Computed values

compound & symmetry & case & functional & result & lab value \\
\hline
tetragonal EuBi2O4Cl & P4/mmm & - & GGA-PBE & atomic volume 17.7 Å^3/atom & volume 16.82 Å³/atom (diffraction) \\
orthorhombic SnAl2 & Immm & biaxially strained by -1.6% in the (010) plane & PBE+SOC & density of states within about 0.2 eV of the Fermi energy 0.449 states/eV per atom; mean magnitude of the group velocity on the Fermi surface 13.92 10⁵ m/s & - \\
α-NaAlH4 & - & biaxially strained by -4.5% in the (001) plane & PBE+D3 & elastic strain energy 8.583 meV per atom; direction-averaged in-plane stress σip (positive for tension) -2.693 GPa & - \\
LiBSe2 & P3m1 & on the lattice of LiBS2 & LDA & density of states within about 0.2 eV of the Fermi energy 0.179 states/eV per atom; mean magnitude of the group velocity on the Fermi surface 3.182 10⁵ m/s & - \\